HSE03 gives Ag<sub>2</sub>CoSnO<sub>4</sub> (C2/m, monoclinic) (AFM stacking of FM (110) layers) a largest spin moment on one atom of 2.623 μB.
PBE+U predicts that Na3LiNiO3 (Cc) has a largest spin moment on one atom of 1.610 μB.
r2SCAN predicts that Cs6FeGe2O8 (P-1) has a largest spin moment on one atom of 3.620 μB.
WC predicts that Na<sub>2</sub>MnCl<sub>4</sub> (Pbam, orthorhombic) has a largest spin moment on one atom of 4.351 μB.
PBE+U predicts that CaCr<sub>2</sub>GeO<sub>6</sub> (Cc, monoclinic) has a largest spin moment on one atom of 2.960 μB.
PBE gives HfNbZrTiO8 (I-4) (+3.6% biaxial strain in the (001) plane) a largest spin moment on one atom of 0.450 μB and a mean in-plane stress, positive in tension of 13.71 GPa.
PBE predicts that Ta<sub>4</sub>Mn<sub>2</sub>B (Fd-3m, cubic) has a largest spin moment on one atom of 0.610 μB.
PBE predicts that HfTi<sub>2</sub>VO<sub>8</sub> (P2, monoclinic) (uniaxial strain ∥ [010]: +1%) has a largest spin moment on one atom of 0.884 μB.
PBE+U predicts that ScMo4Cr2O17 (P-3m1) has a largest spin moment on one atom of 2.620 μB.
HSEsol gives EuSiN₂ (P3m1, #156) a largest spin moment on one atom of 6.664 μB.
PBE+U gives CoZn2Sb2O8 (C2/c) a largest spin moment on one atom of 2.730 μB.
PBE gives Li<sub>2</sub>Co<sub>3</sub>B (P4<sub>3</sub>32, cubic) a largest spin moment on one atom of 1.070 μB.
LDA (VWN)+U gives MnNiCl<sub>2</sub>Br<sub>2</sub> (C2/m, monoclinic) a largest spin moment on one atom of 4.594 μB.
HSE06 gives a nanosheet of TiVS<sub>4</sub> (remark: doubtful) a largest spin moment on one atom of 1.241 μB.
r2SCAN gives manganotapiolite (MnTa<sub>2</sub>O<sub>6</sub>) a largest spin moment on one atom of 4.360 μB.
PBE gives CuCrAsBr (R3m, rhombohedral) a largest spin moment on one atom of 3.062 μB.
PBE+U predicts that Cs2Rb2Mn2O5 (C2/c) has a largest spin moment on one atom of 3.910 μB.
HSE03 predicts that PdCrO<sub>2</sub> (C2/m, monoclinic) (+3% strain along the [010] axis, no transverse cell relaxation) has a largest spin moment on one atom of 2.359 μB. Measurements on unstrained PdCrO2 (delafossite, R-3m) find an ordered moment of 2.2 μB (single crystal, for Cr, 2 K, single-crystal neutron diffraction).
PBE predicts that CuMnO<sub>2</sub> (P-1, triclinic) (+3% strain along the [001] axis, no transverse cell relaxation) has a largest spin moment on one atom of 3.565 μB, an energy relative to the unstrained cell of 9.551 meV/atom and a uniaxial stress, positive in tension of 8.966 GPa. As measured, unstrained CuMnO2 (triclinic low-temperature crednerite (C-1 setting), P-1) has an ordered moment of 3.03 μB (for Mn, 4 K, neutron powder diffraction).
PBE predicts that Li2MnV3O8 (P63mc) (+4.5% shear strain between [1-100] and [0001]) has a largest spin moment on one atom of 3.591 μB, an energy relative to the unstrained cell of 1.319 meV/atom and a shear stress of 0.996 GPa.
r2SCAN predicts that FeHfF<sub>7</sub> (P2<sub>1</sub>/m, monoclinic) has a largest spin moment on one atom of 4.280 μB.
PBEsol predicts that TiTe (F-43m, cubic) has a largest spin moment on one atom of 1.589 μB and an energy relative to the NiAs type structure of 621.1 meV/atom.
r2SCAN gives MnNi (Amm2) (+3% uniaxial strain along [010], other dimensions held) a largest spin moment on one atom of 3.361 μB.
LDA gives Mo<sub>3</sub>VTe<sub>8</sub> (P-6m2, hexagonal) (-1.5% equibiaxial strain in (0001)) a largest spin moment on one atom of 0.753 μB.
r2SCAN predicts that LiCuMnF4 (Imma) has a largest spin moment on one atom of 4.610 μB.
PBE+D3(BJ) gives Ti<sub>2</sub>Cl<sub>3</sub>I<sub>3</sub> (Pm, monoclinic) (+2.25% strain along the [010] axis, no transverse cell relaxation) a largest spin moment on one atom of 0.000 μB, an energy relative to the unstrained cell of 2.164 meV/atom and a uniaxial stress, positive in tension of 1.258 GPa.
PBE gives CoGa<sub>2</sub>Te<sub>4</sub> (P-42m, tetragonal) a largest spin moment on one atom of 1.936 μB.
PBE+U gives RbNa<sub>2</sub>NiF<sub>5</sub> (P4/mbm, tetragonal) a largest spin moment on one atom of 1.780 μB.
revPBE gives CsCrP<sub>2</sub>Se<sub>7</sub> (C2, monoclinic) (2 GPa) a largest spin moment on one atom of 2.676 μB.
MS2 predicts that La2TiFeO6 (R-3) (+2% biaxial strain in the (0001) plane, other dimensions held) has a largest spin moment on one atom of 0.023 μB.
PBE predicts that MgCoO2 (Pmc21) (remark: not the ground state) has a largest spin moment on one atom of 2.630 μB.
PBEsol+U gives MnS (R-3m, rhombohedral) (using the MnSe cell parameters) a largest spin moment on one atom of 4.564 μB. In experiments on unstrained MnS (α, Fm-3m), the ordered moment is 5 μB (for Mn, low temperature, neutron diffraction).